Calculated properties

formula & space group & functional & result & experimental value \\
\hline
cubic praseodymium dihydride & - & HSEsol & unit cell dimension a 5.506 Å & a = 5.517 Å (fcc) \\
thallium selenide iodide (Tl₆SeI₄) & #128 & r2SCAN0 & calculated band gap 2.98 eV & band gap = 1.86 eV (single crystal, indirect) \\
γ-copper monobromide & #216 & revPBE & static dielectric constant 10.2 & static permittivity = 7.9 (γ, 298 K) \\
CaZn₂P₂ & #164 & LAK & atomic volume 19.6 A^3/atom & volume = 19.31 Å³/atom (diffraction) \\